Computed values

Calculations on Au$_3$Cu$_3$Sn$_2$ in P$\bar{6}$m2 ((0001) in-plane biaxial strain of +2%, no out-of-plane cell relaxation) with revPBE+SOC yield a density of states within about 0.2 eV of the Fermi energy of 0.288 states/eV per atom.
With r2SCAN, we obtain for Ta$_2$W$_3$VC$_6$ in Cm ((010)-plane biaxial strain: -3%) a d$_{max}$ from V to its first coordination shell of 2.186 Å and an out-of-plane strain ε$_⊥$ for the (010) orientation of 1.203 %.
With PBEsol+D3(BJ), we obtain for Zn$_4$Se$_3$Te in Cm (remark: doubtful: it includes the strain energy of another functional's geometry) a formation energy of -0.51 eV per atom.
Calculations on CaGaGeH in P3m1 with PBE (remark: doubtful) yield an average nearest-neighbor distance of 2.125 Å.
With PBE0, we obtain for beta-indium monoselenide in P6$_3$/mmc a computed lowest direct band-gap energy E$_{dir}$ of 1.691 eV. Experiment gives it a band gap of 1.34 eV (single crystal, 17 K, optical absorption edge).
Calculations on InGaAlAs3 in P3m1 with HSE06 yield a computed band-gap energy of 1.01 eV.
With PBEsol, we obtain for HfZrGe$_2$O$_8$ in P$\bar{4}$m2 (at the lattice parameters of HfZrTi$_2$O$_8$) an average nearest-neighbor distance of 1.943 Å and a Ge-site bond length averaged over the 6 nearest neighbours of 1.947 Å.
With LDA, we obtain for Mo$_6$AlSi in Pm$\bar{3}$ (remark: doubtful: it includes the strain energy of another functional's geometry) a formation energy of -0.29 eV per atom.